First-principles data

| formula | symmetry | case | theory | remark | result | lab value |
|---|---|---|---|---|---|---|
| ZrTiSi₂ | - | slab cut parallel to the (100) plane, thickness: approx. 8 Å, indexing: ordered cell | PBE | - | lattice constant a 5.184 Å; lattice constant b 6.771 Å; mean distance to the nearest neighbour 2.506 Å; height between the outermost atoms 5.753 Å | - |
| HfZr₂N₃ | Immm | carbon replacing nitrogen (site 1 of 2), x_C = 16.7% | r2SCAN | - | lattice constant a 3.238 Å; lattice constant b 4.582 Å; lattice constant c 9.745 Å; mean distance from the doped site to its 6 nearest neighbours 2.264 Å; change in volume per atom 1.445 % | - |
| SnGeSi | P3m1 | boron replacing silicon (next to 1 Ge and 3 Si), x_B = 12.5% | r2SCAN | - | lattice constant a 4.090 Å; lattice constant c 10.26 Å; mean distance from the doped site to its 4 nearest neighbours 2.203 Å; change in volume per atom -3.479 % | - |
| RuCoSi2 | P4/mmm | - | PBE | - | lattice constant a 2.903 Å; lattice constant c 5.570 Å; density 7.647 g/cm³; mean distance to the nearest neighbour 2.456 Å; shortest distance between two atoms 2.431 Å | - |
| lanthanum tantalate | C2/c | - | PBEsol | - | lattice constant a 7.177 Å; lattice constant b 11.38 Å; lattice constant c 5.120 Å | - |
| sulvanite-type copper tantalum sulfide | - | - | PBEsol | - | lattice constant a 5.416 Å | a = 5.514 Å (powder) |
| TiSn3S8 | R-3m | In substituting for Sn, 1 in 6 | r2SCAN | - | lattice constant a 7.429 Å; lattice constant c 17.42 Å; mean distance from the doped site to its 6 nearest neighbours 2.627 Å; change in volume per atom 0.337 % | - |
| trigonal selenium | - | - | PBE+D3(BJ) | - | lattice constant a 4.059 Å; lattice constant c 5.132 Å | a = 4.364 Å (300 K) |
| H4FeMnO4 | P2/m | Ga substituting for Mn, 1 in 4 | rVV10 | not the ground state | lattice constant a 4.588 Å; lattice constant b 3.295 Å; lattice constant c 5.740 Å; mean distance from the doped site to its 6 nearest neighbours 2.037 Å; change in volume per atom -1.050 % | - |
| HfZr3C2N2 | Cm | S substituting for N (next to 1 Hf and 5 Zr), 25% S | PBE | - | lattice constant a 11.07 Å; lattice constant b 3.339 Å; lattice constant c 5.791 Å; mean distance from the doped site to its 6 nearest neighbours 2.496 Å; change in volume per atom 5.541 % | - |
| BeGeP₂ | I4̄2d | aluminum replacing beryllium, site fraction 1/8 | PBEsol | - | lattice constant a 5.218 Å; lattice constant c 10.41 Å; mean distance from the doped site to its 4 nearest neighbours 2.334 Å; change in volume per atom 1.802 % | - |
| TaPt₃ | Pmmn | zinc replacing platinum (site 2 of 2), x_Zn = 8.33% | r2SCAN | - | lattice constant a 4.624 Å; lattice constant b 5.566 Å; lattice constant c 4.843 Å; mean distance from the doped site to its 12 nearest neighbours 2.788 Å; change in volume per atom -0.407 % | - |
| Al₃N₂P | P3m1 | carbon replacing nitrogen (site 4 of 4), x_C = 8.33% | r2SCAN | - | lattice constant a 3.309 Å; lattice constant c 16.73 Å; mean distance from the doped site to its 4 nearest neighbours 1.962 Å; change in volume per atom -0.074 % | - |
| Ga₂PAs | C2 | selenium replacing phosphorus (site 3 of 3), site fraction 1/9 | PBE | - | lattice constant a 5.660 Å; lattice constant b 16.99 Å; lattice constant c 5.662 Å; mean distance from the doped site to its 4 nearest neighbours 2.577 Å; change in volume per atom 2.120 % | - |
| SrCaOsH₆ | F4̄3m | rhenium replacing osmium, site fraction 1/4 | r2SCAN | - | lattice constant a 7.459 Å; mean distance from the doped site to its 6 nearest neighbours 1.775 Å; change in volume per atom 0.985 % | - |
| RhIrO₄ | Cmmm | - | PBE | - | lattice constant a 6.388 Å; lattice constant b 6.445 Å; lattice constant c 3.152 Å; density 9.192 g/cm³; mean distance to the nearest neighbour 1.972 Å; shortest distance between two atoms 1.952 Å | - |